tetragonal ordered AlAs0.5Sb0.5 (space group P-4m2) by r2SCAN -> heat of formation -0.41 eV/atom
rhombohedral ordered ZnS0.6Se0.4 (space group R3m) by r²SCAN+SOC (remark: doubtful: it includes the strain energy of another functional's geometry) -> heat of formation -0.91 eV/atom
cubic vanadium(III) nitride (space group F-43m) by PET-OMat-S (machine-learned potential) -> E − E_rocksalt 150.0 meV/atom
monoclinic lutetium orthotantalate (space group P2/c) by HSE06@PBE -> computed direct gap E_g,dir 6.356 eV
hexagonal MoSnSe4 (space group P-6m2), at 6 GPa by r²SCAN+rVV10 -> electronic density of states at the Fermi level N(E_F) 0.283 states/eV per atom
trigonal ZnMg2S3 (space group P-3m1) by PBE -> average volume per atom 17.4 A^3/atom
cubic gadolinium hexaboride (space group Pm-3m) by PBEsol (remark: doubtful) -> mean density of states in a window of roughly ±0.2 eV centred on E_F 0.260 states/eV per atom, spin polarization ratio near the Fermi energy -65.89 %
hexagonal molybdenum monocarbide (space group P63/mmc), on the lattice of MoN by PBE -> mean density of states in a window of roughly ±0.2 eV centred on E_F 0.356 states/eV per atom, mean carrier speed at the Fermi energy 4.034 10⁵ m/s
orthorhombic ordered Zr0.5Ti0.5Si (space group Pmmn), at 12 GPa by PBEsol -> unit-cell edge length a 3.610 Å, b-axis lattice constant 7.293 Å, cell length c 4.544 Å, density 5.421 g/cm3, ⟨d_NN⟩ 2.557 Å, shortest Zr nearest-neighbour distance 2.673 Å
rhombohedral ordered Sn0.5Ge0.1Si0.4 (space group R3m), -1% biaxial strain in the (11-20) plane by PET-MAD-S 1.6 (machine-learned potential) -> strain energy per atom 1.961 meV/atom, half-trace of the in-plane stress tensor (compression negative) -1.135 GPa
hexagonal Ca4Cd4As3PCl4 (space group P-6m2) by PET-OMAD-S (machine-learned potential) -> average volume per atom 27.4 A^3/atom
orthorhombic trilithium vanadate (space group Pnma), +3% uniaxial strain along [001], other dimensions held by PBEsol -> strain energy per atom 1.923 meV/atom, stress along the uniaxial loading direction (positive for tension) 2.423 GPa
trigonal PtWS2Se2 (space group P3m1) by rev-vdW-DF2 (remark: doubtful) -> mean density of states in a window of roughly ±0.2 eV centred on E_F 0.176 states/eV per atom
monoclinic W4Ta2HfN7 (space group C2/m), on the lattice of HfTa2Nb4N7 by PBE -> computed VBM–CBM gap 0.00 eV
WPCl, sheet, +4% biaxial strain in its plane by rSCAN -> strain energy per atom 37.00 meV/atom, mean normal membrane stress (tension positive) 4.886 N/m
MgZnO2 (space group Ima2) by PBE+D3(BJ) -> energy per atom referenced to the Cmmm atomic arrangement -2.320 meV/atom
baddeleyite-type titanium(IV) oxide (space group P21/c) by SevenNet-0 (machine-learned potential) -> average volume per atom 9.9 A^3/atom; vs measured: volume = 8.68 Å³/atom (diffraction)
orthorhombic ordered AlP0.5As0.5 (space group Pmm2) by PET-OMAD-S (machine-learned potential) -> total energy minus that of the P-4m2 configuration in which 22% of pairs are unlike 0.057 meV/atom
manganese metatitanate-I by PET-OMat-S (machine-learned potential) -> average volume per atom 11.3 A^3/atom; vs measured: volume = 10.89 Å³/atom (diffraction)
tetragonal Co2BaAs2 (space group I4/mmm), at 20 GPa by optB88-vdW -> computed VBM–CBM gap 0.00 eV
calcio-olivine (calcium orthosilicate), -4.5% biaxial strain in the (001) plane by r2SCAN -> longest Si bond length in the first coordination shell 1.648 Å, lattice strain perpendicular to the (001) planes 3.433 %
rhombohedral Si5C3Ge2 (space group R3m), at 5 GPa by GFN1-xTB (tight binding) -> average volume per atom 15.1 A^3/atom
trigonal ordered WSe1.5Te0.5 (space group P-3m1), P-3m1 order with 24% unlike pairs by PET-OMAD-S+D3(BJ) (machine-learned potential) -> bulk modulus B 72 GPa
tetragonal AlGa2As3 (space group I-4m2) by GW (G₀W₀@PBE) -> computed VBM–CBM gap 1.41 eV
hexagonal CuBa2Te3 (space group P-6) by SevenNet-l3i5 (machine-learned potential) (remark: without LO-TO splitting) -> highest Γ-point phonon frequency 199 cm^-1
tetragonal AlGa2PAs2 (space group I-4m2), -1.2% biaxial strain in the (100) plane by GFN1-xTB (tight binding) -> average volume per atom 22.3 A^3/atom
orthorhombic scandium orthotantalate (space group Cmc21) by PBEsol (remark: doubtful: it includes the strain energy of another functional's geometry) -> heat of formation -3.11 eV/atom
trigonal WNbS2Se2 (space group P3m1), -2.4% biaxial strain in the (0001) plane by PBE+D3(BJ) -> lattice strain perpendicular to the (0001) planes 0.719 %
cubic Ag7Li (space group Fm-3m), +1.6% uniaxial strain along [110] by r2SCAN -> mean density of states in a window of roughly ±0.2 eV centred on E_F 0.256 states/eV per atom
rhombohedral Cu2AgPt (space group R-3m), +0.8% uniaxial strain along [0001] by PET-OMAD-S (machine-learned potential) -> average volume per atom 13.8 A^3/atom
monoclinic ordered Cd2MnSe1.5Te1.5 (space group Pm), -3.6% biaxial strain in the (001) plane, other dimensions held by PET-OMat-S+D3(BJ) (machine-learned potential) -> strain energy per atom 26.48 meV/atom, half-trace of the in-plane stress tensor (compression negative) -4.056 GPa
orthorhombic Nb2LiO5 (space group Cmmm), +0.75% uniaxial strain along [010] by r2SCAN -> longest Li bond length in the first coordination shell 2.829 Å, strain averaged over the two transverse directions -0.104 %